Calculated properties

compound; symmetry; system; theory; remark; result; measured
hexagonal titania; No. 180; -; DFT (PBEsol); doubtful; directional harmonic mean hole mass ⟨1/mh*⟩⁻¹ 1.656 mₑ; TiO2 (anatase, I41/amd): hole mass = 0.8 m_e
orthorhombic SrCaTi2O6; No. 63; (010) biaxial strain, ε = -2.25%; DFT (PBEsol); -; "a 7.517 Å; length of lattice vector b 7.880 Å; cell parameter along the c axis 7.544 Å; crystal density 4.748 g/cm³; avg. NN distance rNN 2.043 Å; smallest first-neighbour distance of titanium 1.925 Å"; -
hexagonal HfVS4; No. 187; in the ferromagnetic phase; PBE+D3(BJ); -; enthalpy of formation -1.16 eV/atom; -
monoclinic ordered W0.5Mo0.5Si2; No. 12; +3% strain along [001], no Poisson relaxation; DFT (PBEsol); -; "avg. NN distance rNN 2.593 Å; smallest first-neighbour distance of molybdenum 2.621 Å; distance from Mo to its farthest first-shell neighbor 2.632 Å"; -
orthorhombic Mn2CoNi; No. 47; (001) biaxial strain, ε = -2%; MEAM (force field); -; average volume per atom 11.3 Å³ per atom; -
orthorhombic SrCaHf2O6; No. 25; -; DFT (PBE); doubtful: it includes the strain energy of another functional's geometry; enthalpy of formation -3.23 eV/atom; -
monoclinic Ni3Sn2Bi2; No. 8; (010) biaxial strain, ε = -3%; DFT (PBEsol); -; average volume per atom 18.4 Å³ per atom; -
BiSbTe3; -; sheet, +0.5% biaxial strain in its plane; DFT (PBEsol); -; "strain energy 0.355 meV/atom; mean in-plane stress (σxx + σyy)/2 (negative in compression) 0.366 N/m"; -
tetragonal ordered Sc0.5Al0.5N; No. 123; -; DFT (PBEsol); -; average volume per atom 9.9 Å³ per atom; -
trigonal ordered In0.25Ga0.75Se; No. 156; -; PBE+D3(BJ); -; effective mass of electrons 0.10 mₑ; -
trigonal gallia; No. 164; -; r2SCAN meta-GGA; -; directional harmonic mean hole mass ⟨1/mh*⟩⁻¹ 0.895 mₑ; -
monoclinic Cr3Se4; No. 12; -; HSE06 hybrid DFT; -; magnetic moment 1.43 μB/atom; -
cubic titanium monoselenide; No. 221; -; DFT (PBEsol); -; average volume per atom 15.7 Å³ per atom; TiSe (P63/mmc): volume = 17.06 Å³/atom (diffraction)
hexagonal Lu3Mn3Ga2Si; No. 174; in the ferromagnetic phase; PW91; doubtful: it includes the strain energy of another functional's geometry; enthalpy of formation -0.34 eV/atom; -
rhombohedral BiSbSe3; No. 160; uniaxial [11-20] strain of -1%; PBE+D3(BJ); -; avg. transverse strain εT 0.328 %; -
cubic cesium chloride; No. 221; (110) biaxial strain, ε = -4.5%; DFT-LDA; -; "crystal density 4.732 g/cm³; avg. NN distance rNN 3.288 Å; smallest first-neighbour distance of cesium 3.288 Å; distance from Cs to its farthest first-shell neighbor 3.465 Å; strain component in the direction normal to (110) 3.135 %"; unstrained CsCl (CsCl structure, Pm-3m): density = 3.99 g/cm³ (295 K)
monoclinic C7Si5; No. 5; -; DFT (PBEsol); -; mean distance between the carbon site and the 4 closest atoms 1.787 Å; -
tetragonal CPb3; No. 115; -; DFT (PBEsol); -; "N(E) within ~0.2 eV of EF 0.498 states/eV per atom; average vF 6.425 10⁵ m/s"; -
tetragonal In5N2P2As; No. 119; (001) biaxial strain, ε = +1%; PET-OMAD-S (machine-learned potential); -; "strain energy 1.306 meV/atom; avg. in-plane stress (+ = tension) 0.983 GPa"; -
NbVO4; P-6m2; -; DFT-LDA; -; enthalpy of formation -2.40 eV/atom; -
molybdenum ditelluride; -; 2D sheet, isotropic in-plane strain of -0.8%; DFT (PBEsol); -; "avg. NN distance rNN 2.707 Å; thickness d from the bottommost to the topmost atom 4.121 Å; smallest first-neighbour distance of molybdenum 2.671 Å; distance from Mo to its farthest first-shell neighbor 2.843 Å"; -
rhombohedral MgZn4S3Se2; No. 160; uniaxial [1-100] strain of +2.4%; DFT (PBE); -; "directional harmonic mean hole mass ⟨1/mh*⟩⁻¹ 0.385 mₑ; strain energy 2.821 meV/atom; axial stress under uniaxial loading (tensile positive) 1.797 GPa"; -
Fe3Mn5Pt8; Amm2; -; r2SCAN meta-GGA; not the ground state; magnetic moment 2.04 μB/atom; -
trigonal zinc silicon nitride; No. 156; -; DFT (PBE); -; "directional harmonic mean hole mass ⟨1/mh*⟩⁻¹ 0.584 mₑ; polycrystalline shear modulus in the Voigt-Reuss-Hill approximation 91.12 GPa; modulus of elasticity (Hill average) 231.1 GPa; stiffness matrix element C11 298.7 GPa; stiffness matrix element C12 112.7 GPa"; -